First-principles data

[r2SCAN+SOC] TaSiC2 (space group P-6m2, #187) (remark: doubtful): Fermi velocity averaged over the Fermi surface = 5.566 10⁵ m/s
[r2SCAN] L12 PdCu3 (space group Pm-3m), +1.6% biaxial strain in the (001) plane (remark: doubtful): Fermi velocity averaged over the Fermi surface = 7.452 10⁵ m/s
[rev-vdW-DF2] cubic ReO3 (space group Pm-3m), +2.4% biaxial strain in the (001) plane: Fermi velocity averaged over the Fermi surface = 7.933 10⁵ m/s, direction-averaged ω_p = 5.396 eV, intraband plasma energy for polarisation parallel to the basal plane = 5.337 eV, unscreened plasma frequency along c = 5.512 eV, ρ × λ (directional average) = 13.67 10⁻¹⁶ Ω m², product of resistivity and electron mean free path in the ab plane = 13.69 10⁻¹⁶ Ω m² [experimental value: ReO3 (Pm-3m): plasma energy = 5.5 eV (by Drude analysis of optical data, on a bulk sample); unstrained ReO3 (Pm-3m): plasma energy = 5.5 eV]
[PBEsol] AuCu3-type ScGa3 (remark: doubtful): Fermi velocity averaged over the Fermi surface = 6.190 10⁵ m/s